According to TASK, LiIrSe2 (space group P-3m1) (on the lattice of LiIrS2) has a calculated energy gap of 1.13 eV.
At the HSE06 level, rhombohedral InB4NAs4 (space group R3m) (-1.2% biaxial strain in the (10-10) plane) shows a calculated energy gap of 1.06 eV.
According to r2SCAN, NaScTe2 (space group P-3m1) has a calculated energy gap of 1.01 eV. In experiments on NaScTe2 (R-3m), the band gap is 1.2 eV (powder, optical absorption).
According to r2SCAN, SnGe6Si (space group P3m1) (at 1 GPa) has a calculated energy gap of 0.00 eV.
At the HSE12s level, hexagonal Ga2NiZr6 (space group P-62m) (at 6 GPa) shows a calculated energy gap of 0.00 eV.
At the DD-RSH-CAM level, rhombohedral ordered Cd0.5Zn0.5Se (space group R3m) shows a calculated energy gap of 1.95 eV. Measurements on Cd0.5Zn0.5Se (alloy, F-43m) find a band gap of 2.1 eV (experimental value quoted from Adachi's 2009 compilation).
At the DD-PBE0 level, CdBeSSe (space group Pmn21) shows a calculated energy gap of 3.22 eV.
At the r2SCAN+D3(BJ) level, cubic indium monoselenide (space group F-43m) shows a calculated energy gap of 0.00 eV. As measured, InSe (layered bulk crystal, polytype not specified, R3m) has a band gap of 1.35 eV (optical transmission).
According to HSE06, InAl3P4 (space group P3m1) has a calculated energy gap of 2.16 eV.
At the HSE06 level, triclinic ScLu2YO6 (space group P1) shows a calculated energy gap of 6.08 eV.
At the DSH level, tetragonal AlKS2 (space group I-4m2) shows a calculated energy gap of 4.59 eV.
According to HSE06, cubic AgCu5 (space group F-43m) has a calculated energy gap of 0.00 eV.
At the HSE06 level, tetragonal ThHfCl8 (space group I-4m2) shows a calculated energy gap of 4.64 eV.
At the HSE06 level, rhombohedral IrCsTe2 (space group R-3m) (+2.25% uniaxial strain along [0001]) shows a calculated energy gap of 1.60 eV.
According to r2SCAN, monoclinic In3SbS3 (space group Cm) has a calculated energy gap of 0.27 eV.
At the r2SCAN level, MgCd4SeTe4 (space group Imm2) (on the lattice of MgZn4SeTe4) shows a calculated energy gap of 1.78 eV.
At the HSE06 level, orthorhombic CuTa4 (space group Fmmm) shows a calculated energy gap of 0.00 eV.
According to DD-RSH-CAM, Bi2TiO5 (space group Cmc21) has a calculated energy gap of 4.62 eV.
According to HSE03, monoclinic Nb4W (space group C2/m) has a calculated energy gap of 0.00 eV.
According to HSE06, orthorhombic lead(II) oxide (+1% biaxial strain in the (100) plane) has a calculated energy gap of 2.96 eV. As measured, unstrained PbO (orthorhombic, Pbcm) has a band gap of 2.7 eV (indirect).
According to MS0, cubic carbon (space group Fd-3m) (-1.2% biaxial strain in the (110) plane) has a calculated energy gap of 4.90 eV. Measurements on C (diamond, Fd-3m) find a band gap of 5.45 eV (undoped).
According to HISS, SrTi2C2 (space group I4/mmm) has a calculated energy gap of 0.00 eV.
At the HSE06 level, monoclinic Be2MgSeS2 (space group Cc) (-1.2% uniaxial strain along [001]) shows a calculated energy gap of 3.66 eV.
At the HSE06 level, rhombohedral ThSrCl6 (space group R-3) (+1.5% shear strain between [11-20] and [0001]) (remark: doubtful: the k-points may have missed a band edge, or a crossing of bands) shows a calculated energy gap of 6.64 eV.
At the GW (G0W0 from HSE06) level, tetragonal ordered Cd0.2Mg0.8O (space group I-4m2) shows a calculated energy gap of 4.15 eV.
At the HSE06 level, monoclinic Nb2VN3 (space group Cm) (on the lattice of TaNb2N3) shows a calculated energy gap of 0.00 eV.
At the r2SCAN-L level, Sc2MoAlGa2 (space group C2/m) shows a calculated energy gap of 0.00 eV.
At the AM05 level, Cd2SiO4 (space group C2/m) shows a calculated energy gap of 0.86 eV.
According to HSE06, Nb3Mo5 (space group P-4m2) has a calculated energy gap of 0.00 eV.
At the DD-r2SCANH level, tetragonal MgCsP (space group P4/nmm) shows a calculated energy gap of 2.41 eV.
At the optB88-vdW level, ZnCuGaAl (space group Cmme) shows a calculated energy gap of 0.00 eV.
At the HSE06 level, orthorhombic AlV2 (space group Cmcm) (+3% biaxial strain in the (010) plane, other dimensions held) shows a calculated energy gap of 0.00 eV.